First-principles data

Calculations on Sr2HfPbO6 [Fm-3m] with GW (G0W0@PBE) yield a calculated energy band gap of 3.73 eV.
Calculations on intermetallic Pt3Ni3Al2 [Pmmm] ((001) biaxial strain, ε = +2.4%) with PBE yield an a-axis length of 3.729 Å, a lattice parameter b of 3.930 Å, a unit cell dimension c of 7.377 Å, a mass density of 12.52 g cm⁻³, a ⟨dNN⟩ of 2.590 Å and a shortest Al–neighbor distance in the first coordination shell of 2.559 Å.
Calculations on the vanadium niobium oxide VNbO4 [I-4m2] (AFM, alternating (101) planes) with PBEsol yield a maximum local spin moment of 1.227 Bohr magnetons and an energy relative to the ferromagnetically initialized configuration of 59.54 meV per V atom.
With rVV10, we obtain for Zr2InS3 [P-3m1] an average DOS within approximately ±0.2 eV of the Fermi level of 0.483 states/eV per atom.
With r2SCAN, we obtain for ZrN [Fm-3m] (on the lattice of TiN) a ⟨dNN⟩ of 2.120 Å and a mean Zr-site bond distance (CN = 6) of 2.120 Å.
With PBEsol, we obtain for a free-standing 2D crystal of gallium selenide GaSe (remark: doubtful) an electron affinity χ of 3.90 eV.
With PBE, we obtain for intermetallic W3Ag [P2/m] (at p = 2.5 GPa) an average DOS within approximately ±0.2 eV of the Fermi level of 0.649 states/eV per atom.
With MACE-MPA-0 (machine-learned potential), we obtain for GeHf2O6 [C222] an E_form of -2.89 eV/atom.
Calculations on ordered Sc0.8Al0.2N [R-3m] with MACE-MPA-0 (machine-learned potential) yield a bulk modulus of 209 GPa.
With PET-OMAD-S (machine-learned potential), we obtain for Al2NP [R3m] (+1% uniaxial strain along [1-100]) an atomic volume of 15.0 Å³/atom.
With PBEsol, we obtain for intermetallic BaSrBi [Imm2] an atomic volume of 40.7 Å³/atom.
Calculations on intermetallic Co6Pd [C2/m] ((001) biaxial strain, ε = +2.4%) with PBEsol (remark: doubtful) yield a total energy per atom referenced to zero strain of 12.14 meV per atom.
Calculations on Mg6SeTe5 [Cm] with HSEsol yield a calculated energy band gap of 2.99 eV.
Calculations on Cs2FBr [Fm-3m] with PBEsol yield a lowest zone-center optical phonon frequency (negative if imaginary) of -57.23 cm⁻¹, a ⟨ε∞⟩ of 2.874, an orientationally averaged refractive index in the long-wavelength limit of 1.695 and a double refraction (ne − no) of 0.000.
Calculations on Zn3S2Se [Cm] (-0.8% axial strain in the [100] direction) with r2SCAN yield a longest Se–neighbour distance in the first coordination sphere of 2.442 Å and a mean strain normal to the load axis of 0.243 %.
With HSE06, we obtain for α-PbCsBr3 ((111) biaxial strain, ε = -1%) a calculated minimum vertical band gap of 2.282 eV.
Calculations on the cadmium mercury zinc selenide CdHgZnSe3 [C2221] with PET-OMat-S (machine-learned potential) yield an atomic volume of 28.0 Å³/atom.
With PBE, we obtain for ordered AlP0.6As0.4 [I-4m2] a mh* (harmonic average over directions) of 0.324 m0, an isotropic shear modulus μ (Hill approximation) of 44.07 GPa, a Young's modulus E in the Hill approximation of 110.9 GPa, an elastic stiffness constant C11 of 144.0 GPa and an elastic stiffness constant C12 of 29.64 GPa.
Calculations on HgMnSSe [R3m] with PBEsol yield a calculated energy band gap of 0.00 eV.
In experiments on RuAl2 (Fddd) at ambient pressure, the band gap is 0.3 eV (polycrystal, 95% dense, Arrhenius fit of resistivity above 500 K). Calculations on intermetallic RuAl2 [I4/mmm] (at p = 5 GPa) with PBEsol yield a calculated energy band gap of 0.00 eV.
Calculations on Ge2Si5C5 [Cm] with PBE yield an atomic volume of 13.0 Å³/atom.
Calculations on Ti3Ni2Al4 [C222] with PBEsol yield an atomic volume of 14.7 Å³/atom.
Calculations on the lanthanum indium silicide LaIn3Si2 [P6/mmm] with PET-OMAD-S (machine-learned potential) (remark: without LO-TO splitting) yield a top zone-centre optical mode of 266 cm⁻¹.
When unstrained Y3GaO6 (Cmc21) is measured, the band gap is 5.49 eV (powder, UV-visible absorption). With PBE0@PBE, we obtain for Y3GaO6 [Cmc21] (+1% uniaxial strain along [001]) a calculated energy band gap of 6.30 eV.